Calculated properties

## rhombohedral lithium titanium oxide Li7TiO6 (R3, no. 146)
PBE results
density of states within about 0.4 eV of the Fermi energy: 0.369 states/eV per atom

## calcite-type magnesium carbonate
HSE06@PBE results
calculated lowest direct band-gap energy E_dir: 7.627 eV

## cubic intermetallic CoPb (Pm-3m, no. 221), on the lattice of CoSn
PBEsol results
θ_D^el: 181.5 K

## fluorite-type Al2Cu (Fm-3m), -2% biaxial strain in the (001) plane
PBEsol results
remark: without LO-TO splitting
highest Γ-point phonon frequency: 317 cm^-1

## rhombohedral C1 N1 Nb1 Ta1 (R3m, no. 160)
LDA results
density of states within about 0.2 eV of the Fermi energy: 0.294 states/eV per atom
mean Fermi speed: 7.734 10⁵ m/s

## orthorhombic intermetallic AlCu (Pmmn, no. 59), +3.6% biaxial strain in the (010) plane
PBE results
a-axis length: 2.980 angstrom
unit-cell edge length b: 3.499 angstrom
unit-cell edge length c: 5.360 angstrom
calculated density: 5.381 g/cm3
mean NN distance: 2.583 angstrom
shortest center-to-vertex distance in the Al coordination polyhedron: 2.583 angstrom
lab value: unstrained AlCu (body-centered orthorhombic): density 5.13 g/cm³

## orthorhombic Al2 As1 Ga1 Sb2 (Imm2, no. 44), at 3 GPa
PBEsol+D3(BJ) results
calculated bandgap energy: 0.6 eV

## wurtzite ZnO (P63mc), +3% shear strain between [11-20] and [0001]
LDA results
remark: doubtful
one-third of the trace of the high-frequency dielectric tensor: 5.290
lab value: unstrained ZnO (wurtzite, P63mc): electronic permittivity 3.75

## trigonal lanthanum lutetium oxide (P3m1, no. 156), -1.6% biaxial strain in the (0001) plane
PBEsol results
a-axis length: 3.669 angstrom
unit-cell edge length c: 5.963 angstrom
calculated density: 8.643 g/cm3
mean NN distance: 2.252 angstrom
shortest center-to-vertex distance in the O coordination polyhedron: 2.139 angstrom
distance from oxygen to the furthest atom in its first coordination sphere: 3.110 angstrom

## rock-salt GaAs (Fm-3m)
PBE+D4 results
average volume per atom: 19 Å3/atom
lab value: GaAs (F-43m): volume 22.59 Å³/atom (diffraction)

## trigonal C6 Si5 Sn1 (P3m1, no. 156)
GFN1-xTB (tight binding) results
remark: without LO-TO splitting
highest Γ-point phonon frequency: 880 cm^-1

## C15 LuCo2
PBEsol results
net magnetic moment μ: 0.6 μB/atom